Computed values

MgTiAgTl (space group F-43m); DFT (LDA); density of states at the Fermi level: 0.704 states/eV per atom; mean Fermi velocity: 2.650 10⁵ m/s
CdCu3S4 (space group P3m1); SevenNet-0 (machine-learned potential); elastic constant C44: 9.66 GPa; Poisson's ratio (Hill average): 0.415; longitudinal speed of sound in a polycrystal: 4.432 km/s; transverse speed of sound in a polycrystal: 1.693 km/s; elastic Debye temperature: 212.7 K
Fe5Co4Pd (space group P4/mmm); EAM (force field) (remark: doubtful: it relaxed to a cell whose proportions differ from the given one's by over 8%; without LO-TO splitting); highest zone-center phonon: 285 cm-1
CrMoN2 (space group P-3m1), under 4 GPa; optB86b-vdW (remark: doubtful); density of states within about 0.2 eV of the Fermi level: 0.673 states/eV per atom; mean Fermi velocity: 4.393 10⁵ m/s
LaAu (space group Cmcm); DFT-r2SCAN; density of states within about 0.2 eV of the Fermi level: 0.634 states/eV per atom; mean Fermi velocity: 4.894 10⁵ m/s
InAlO3 (space group P6_3/mmc), under uniaxial strain of -0.5% in the [0001] direction; DFT-PBEsol; volume: 10.9 Å³/atom
NbTiSi4 (space group Amm2); DFT (LDA); volume: 14.0 Å³/atom
Zr9Nb (space group P-6m2), under 10 GPa; DFT-r2SCAN; lattice constant a: 3.110 Å; lattice constant c: 25.06 Å; density: 7.231 g/cm³; mean distance to the nearest neighbour: 3.070 Å; mean distance from the Zr site to its 12 nearest neighbours: 3.101 Å
TaVO5 (space group P21/m), -1% uniaxial strain along [100]; DFT-PBEsol; hole mass (harmonic mean over directions): 2.407 m_e; energy relative to the unstrained cell: 1.211 meV/atom; uniaxial stress, positive in tension: -3.298 GPa
α-cristobalite SiO2 (space group P41212), +3.6% biaxial strain in the (001) plane; BKS (force field); volume: 14.3 Å³/atom [lab value: unstrained SiO2 (P41212): volume 14.27 Å³/atom (296 K, diffraction)]
β-Hg; PET-OMat-S (machine-learned potential) (remark: doubtful: it relaxed to a cell whose proportions differ from the given one's by over 8%); bulk modulus: 4 GPa [lab value: Hg (α, rhombohedral, R-3m): bulk modulus 38.2 GPa]
rock-salt LiBr, under 20 GPa; GW (G₀W₀@PBE); computed band gap: 7.73 eV [lab value: LiBr (rock salt, Fm-3m) at ambient pressure: band gap 7.6 eV (mostly low-temperature values)]
In2ClBr (space group P4/mmm); WC; computed band gap: 1.02 eV
monoclinic InSe; SevenNet-0+D3(BJ) (machine-learned potential) (remark: doubtful: it relaxed to a cell whose proportions differ from the given one's by over 8%); lowest optical phonon at the zone centre (negative if imaginary): 31.76 cm⁻¹
MoRe (space group R-3m), at 16 GPa; DFT-PBE; density: 15.95 g/cm³; mean distance to the nearest neighbour: 2.747 Å; shortest distance from Mo to another atom: 2.747 Å
ordered HgS0.5Se0.5 (space group P3m1); DFT-PBE; volume: 29.1 Å³/atom
zinc-blende Si0.5Ge0.5, under 2 GPa; Tersoff (force field); volume: 20.8 Å³/atom
ordered SnS0.2Se0.4Te0.4 (space group Cm); PET-OMat-S (machine-learned potential); formation energy: -0.37 eV/atom
Pt; WC; density of states within about 0.2 eV of the Fermi level: 1.836 states/eV per atom; mean Fermi velocity: 4.211 10⁵ m/s; shear modulus (Hill average): 67.96 GPa; Young's modulus (Hill average): 188.4 GPa; elastic constant C11: 341.8 GPa; elastic constant C12: 243.0 GPa [lab value: shear modulus 61.2 GPa (fcc), Young's modulus 172 GPa (in tension), C11 347 GPa (fcc), C12 250.7 GPa (single crystal, 300 K)]
BaPtP (space group P213), +3% uniaxial strain along [111]; DFT-PBEsol; lattice constant a: 6.553 Å; density: 8.587 g/cm³; mean distance to the nearest neighbour: 2.613 Å; shortest distance from P to its first shell of neighbours: 2.352 Å; longest distance from P to its first shell of neighbours: 2.377 Å; mean transverse strain: -0.865 % [lab value: unstrained BaPtP (cubic LaIrSi-type, P213): a = 6.533 Å (300 K, powder X-ray diffraction)]
A15 Ta3Sn, (001) plane strained biaxially by +1.2%; DFT-r2SCAN; density of states within about 0.2 eV of the Fermi level: 1.010 states/eV per atom
TaSbO5 (space group Pm), under uniaxial strain of +2.4% in the [010] direction; DFT-PBE (remark: without LO-TO splitting); highest zone-center phonon: 857 cm-1
CdSb2 (space group Pna2_1); DFT-PBEsol; hole mass (harmonic mean over directions): 0.326 m_e
YInN2 (space group R-3m); SevenNet-l3i5 (machine-learned potential); shear modulus (Hill average): 75.77 GPa; Young's modulus (Hill average): 197.7 GPa; elastic constant C11: 292.0 GPa; elastic constant C12: 131.0 GPa; elastic constant C13: 97.47 GPa; elastic constant C33: 284.3 GPa
ordered Cd0.5Zn0.5SiO3 (space group R3), under uniaxial strain of +1% in the [1-100] direction; DFT-PBE; electron effective mass: 0.32 m_e
GaN; DFT-PBE; computed band gap: 1.74 eV [lab value: band gap 3.36 eV (300 K, direct)]
LiNbSe3 (space group R3c); HSE06@PBE; computed smallest direct gap: 1.173 eV
Cs2CuGaI6 (space group Fm-3m); WC (remark: doubtful: it includes the strain energy of another functional's geometry); formation energy: -1.07 eV/atom
TiGeSi (space group Fdd2); DFT-PBEsol; density of states within about 0.2 eV of the Fermi level: 0.362 states/eV per atom
Pb3SSe2 (space group Immm), under biaxial strain of +2.4% in the (001) plane, other dimensions fixed; DFT-PBE; energy relative to the unstrained cell: 11.23 meV/atom; mean in-plane stress, positive in tension: 2.438 GPa
ordered MoSSe0.5Te0.5 (space group P3m1); GW (G₀W₀@LDA) (remark: doubtful); computed smallest direct gap: 1.660 eV
TaVO4 (space group Cmmm), (001) plane strained biaxially by +0.8%; MACE-MPA-0 (machine-learned potential); energy relative to the unstrained cell: 1.308 meV/atom; mean in-plane stress, positive in tension: 2.231 GPa